CaPtZnAl2 (I4mm, No. 107) by r2SCAN+D3(BJ)-ATM => E_f -0.71 eV per atom
Al4NAs2P (P3m1, No. 156) by DFT-LDA => E_f -0.56 eV per atom
Cu2CdSiTe3Se (Cm, No. 8) by DFT (PBEsol) => E_f -0.18 eV per atom
Al2Ga3P3Se3 (Pm, No. 6) by rSCAN => E_f -0.72 eV per atom
Cu2HgSnS4 (I-42m, No. 121) by r2SCAN meta-GGA => E_f -0.41 eV per atom
Ba3O2Te (P-3m1, No. 164) by DFT (PBEsol) => E_f -2.19 eV per atom
TaTi5C3N3 (P4mm, No. 99) by DFT (PBEsol) => E_f -1.38 eV per atom
Sc2Ti3N4 (P-3m1) by HSE06 hybrid DFT (remark: doubtful: it includes the strain energy of another functional's geometry) => E_f -1.79 eV per atom
MgPt2Si2 (C2/m, No. 12) by rev-vdW-DF2 => E_f -0.61 eV per atom
ZrV2S4Se2 (P-3m1) by vdW-DF2 => E_f -1.11 eV per atom
BaMg5P4 (P-3m1) by SG4 => E_f -0.75 eV per atom
CsKBaMnBr6 (P3m1, No. 156) by DFT (PBEsol) => E_f -1.68 eV per atom
Pt5Rh (P-62m, No. 189) by HSE06 hybrid DFT => E_f 0.05 eV per atom
SnPtS2SeTe (P1, No. 1) by optB88-vdW (remark: doubtful: it includes the strain energy of another functional's geometry) => E_f -0.37 eV per atom
PtCdAgZn (P4mm, No. 99) by AM05 => E_f -0.15 eV per atom
Rb3AuC4N4 (R3c) by r2SCAN meta-GGA => E_f -0.27 eV per atom
LaHf3 (P-6m2, No. 187) by DFT (PBEsol) => E_f 0.12 eV per atom
Mg7Zn (Fm-3m) by PBEsol+D3 => E_f 0.03 eV per atom
Cs4Na2PAs (P-6m2) by r2SCAN+SOC => E_f -0.41 eV per atom
Ti3Se2Te4 (P-3m1, No. 164) by rVV10 => E_f -0.78 eV per atom
L10 VPt by r2SCAN meta-GGA => E_f -0.61 eV per atom
Be3HgS3Se (R3m) by PET-MAD-S 1.6+D3(BJ) (machine-learned potential) => E_f -0.85 eV per atom
Ba3PbZr2O9 (P-3m1, No. 164) by HSE06 hybrid DFT => E_f -2.85 eV per atom
CuPt3Al8 (Pm-3m, No. 221) by r2SCAN meta-GGA => E_f -0.78 eV per atom
Ag3AuSe2 (R32, No. 155) by r2SCAN+SOC => E_f -0.11 eV per atom; vs lab value: Ag3AuSe2 (I4132): formation enthalpy = -77 kJ/mol (at 298 K, by galvanic cell measurements)
Si2SSe3 (C2, No. 5) by r2SCAN meta-GGA => E_f -0.57 eV per atom
Ga2SnI6 (R3, No. 146) by r2SCAN+D3(BJ) => E_f -0.79 eV per atom
W3Ta (Pm-3n) by r2SCAN meta-GGA => E_f 0.13 eV per atom
PbB2Se4 (I422, No. 97) by PET-OMAD-S (machine-learned potential) => E_f -0.23 eV per atom
InGaNAs (Pmn21, No. 31) by PET-OMat-S (machine-learned potential) => E_f -0.11 eV per atom
InAl7As5Sb3 (R3m, No. 160) by DFT (PBEsol) => E_f -0.26 eV per atom
Ga3BNAs3 (Amm2, No. 38) by r2SCAN meta-GGA => E_f -0.24 eV per atom